First-principles data

crystal	space group	case	method	net magnetic moment μ [μ_B/atom]	experiment
Nb6Co7 μ phase	-	-	PBEsol	0.08	-
Na4Li2Co3O6	C2/c	-	PBE+U	0.00	-
SrCaFeTaO6	F-43m	-	LDA	0.42	-
VAg3	Pm-3m	+1% [111] uniaxial strain, lateral dimensions fixed	PW91	0.87	-
L10 FePd	-	-	WC	1.62	FePd (disordered fcc, Fm-3m): saturation moment per atom = 1.5 μB (298 K, atomically disordered)
MgMnF4	Cmmm	[010] axis strained uniaxially by +2%	PBE	0.83	-
Ni4MnCu3	I4/mmm	-	PBEsol	0.58	-
hcp Ni	P63/mmc	under 4.5 GPa	LDA	0.61	Ni (fcc, Fm-3m) at ambient pressure: saturation moment per atom = 0.61 μB
Sr2NiMoO6	Fm-3m	-	HSEsol	0.20	-
NiAg	Cmmm	-	PBEsol	0.11	-
V3Mn3Sn2	P-6m2	-	revPBE	0.48	-
NaMnVO5	Pmn21	-	r2SCAN	0.38	-
Ni3Pd	Fm-3m	-	revPBE	0.55	Ni0.75Pd0.25 (alloy, Fm-3m): saturation moment per atom = 0.59 μB
Nb8VRu4Sn	I4/mcm	-	PBE	0.00	-
Co2IrAg	Pmm2	-	optB88-vdW	0.98	-
Fe3Co2Mn	Cmmm	-	revPBE	2.15	-